Simulation summary

[DFT-r2SCAN] zincite (ZnO), shear strain of +5.4% between the [1-100] and [11-20] directions: theoretical band gap = 1.16 eV; vs experimental value: unstrained ZnO (P63mc): band gap = 3.2 eV (bulk)
[DFT-HSE06] LaZr2CoIr (Cmcm): theoretical band gap = 0.00 eV
[DFT-PBEsol] AuInTe2 (P1), +1.6% (001) biaxial strain (remark: without LO-TO splitting): highest zone-center phonon = 181 cm⁻¹
[DFT (LDA)] CdCN2 (R-3m), +0.5% (0001) biaxial strain: theoretical band gap = 2.21 eV
[DFT-HSE06] Y2In (P6_3/mmc), uniaxial strain ε = +2.4% along [1-100] (remark: without LO-TO splitting): highest zone-center phonon = 168 cm⁻¹
[SCAN+rVV10] D022 TaPt3 (I4/mmm): density of states within about 0.2 eV of the Fermi level = 0.358 states/eV per atom, mean Fermi velocity = 5.805 10⁵ m/s
[PBEsol+SOC] Tl2VF6 (Fm-3m), uniaxial strain ε = +0.8% along [111] (remark: doubtful: the average over energy may be far from the value at the Fermi level itself, and can even change the other way): density of states within about 0.2 eV of the Fermi level = 0.866 states/eV per atom
[DFT-PBEsol] SrMgCuSi2 (I-4m2), lattice fixed to that of SrMgAuSi2: phonon-limited resistivity at 300 K = 13.8 μΩ cm
[DFT-r2SCAN] Cd6Te5Se (Cm), ε_biax = +2.25% in the (010) plane, all other strains zero (remark: without LO-TO splitting): highest zone-center phonon = 159 cm⁻¹
[DFT-r2SCAN] RbKAu2SeS (Amm2): lattice constant a = 6.719 Å, lattice constant b = 6.611 Å, lattice constant c = 8.201 Å, density = 5.739 g/cm³, mean distance to the nearest neighbour = 2.685 Å, mean distance from Se to its 2 nearest neighbours = 2.438 Å
[PBEsol+SOC] WHfTiO6 (P312): magnetic moment = 0.18 μB per atom
[DFT-HSE06] Rh4As4SeS3 (Cm): theoretical band gap = 0.68 eV
[QSGW] InAlP2 (P3m1), -0.75% uniaxial strain along [0001]: theoretical smallest direct gap = 2.774 eV; vs experimental value: Al0.5In0.5P (alloy, F-43m): smallest direct gap = 2.69 eV (film, 5 K)
[DFT-r2SCAN] W (Im-3m): lattice constant a = 3.168 Å, density = 19.20 g/cm³, mean distance to the nearest neighbour = 2.744 Å; vs experimental value: a = 3.2 Å, density = 19.3 g/cm³ (cubic)
[DFT-r2SCAN] Zn2Sn2P3As (C2): electron effective mass = 0.08 electron masses
[DFT-r2SCAN] CdHg3Te4 (R3m), at 1.5 GPa: lattice constant a = 4.597 Å, lattice constant c = 44.94 Å, density = 7.419 g/cm³, mean distance to the nearest neighbour = 2.811 Å, shortest distance from Cd to its first shell of neighbours = 2.807 Å, longest distance from Cd to its first shell of neighbours = 2.810 Å
[DFT-r2SCAN] Si3GeSn2 (P3m1): formation energy = 0.13 eV per atom
[WC] LuInSe2 (R3m) (remark: doubtful: it includes the strain energy of another functional's geometry): formation energy = -1.21 eV per atom
[DFT-PBEsol] ordered Ta0.75Nb0.25W (Cmmm) (remark: without LO-TO splitting): highest zone-center phonon = 240 cm⁻¹
[DFT-r2SCAN] Sr4ZnCdBi4 (Cm), +2.4% (001) biaxial strain: lowest optical phonon at the zone centre (negative if imaginary) = 42.35 cm⁻¹
[DFT-PBEsol] ZrIrCoAl (F-43m): bulk modulus = 199 GPa
[DFT-PBEsol] InGaB2N4 (I-42m), uniaxial strain ε = -0.8% along [001]: theoretical smallest direct gap = 2.008 eV
[PET-OMAD-S (machine-learned potential)] GaAl2Sb3 (C222_1) (remark: without LO-TO splitting): highest zone-center phonon = 328 cm⁻¹
[RPA@PBEsol] TaZrS3Te (P3m1) (remark: doubtful: it includes the strain energy of another functional's geometry): formation energy = -1.18 eV per atom
[PET-MAD-S 1.6 (machine-learned potential)] Ca2CdNSb (P4/mmm): lowest optical phonon at the zone centre (negative if imaginary) = 27.94 cm⁻¹
[DFT-r2SCAN] RhIrCu6 (P4/mmm): density = 11.53 g/cm³, mean distance to the nearest neighbour = 2.581 Å, lattice constant a = 3.655 Å, lattice constant c = 7.296 Å, mean distance from the Ir site to its 12 nearest neighbours = 2.584 Å
[DFT-r2SCAN] RbCaAt3 (P63/mmc): mean electronic relative permittivity = 3.510, long-wavelength refractive index (mean over directions) = 1.874, birefringence (extraordinary less ordinary index) = 0.001
[DFT-HSE06] YFe2Ga2C (P4/mmm), -3% (001) biaxial strain: density of states within about 0.2 eV of the Fermi level = 0.290 states/eV per atom, energy relative to the unstrained cell = 34.66 meV/atom, mean in-plane stress, positive in tension = -14.50 GPa
[HISS+SOC] Na2HgSiS2Se2 (Fmm2) (remark: doubtful): hole mass (harmonic mean over directions) = 0.929 m_e
[DFT-r2SCAN] LaIn2Ge2 (P-3m1): density = 6.528 g/cm³, mean distance to the nearest neighbour = 2.860 Å, lattice constant a = 4.643 Å, lattice constant c = 7.000 Å, mean distance from the In site to its 4 nearest neighbours = 2.777 Å
[MACE-MPA-0 (machine-learned potential)] V2WSi2 (P4/mbm): volume = 13.4 Å³ per atom
[DFT (LDA)] Sc4Se3SCl4 (Fmm2), +2% (001) biaxial strain: energy relative to the unstrained cell = 7.885 meV/atom, mean in-plane stress, positive in tension = 2.699 GPa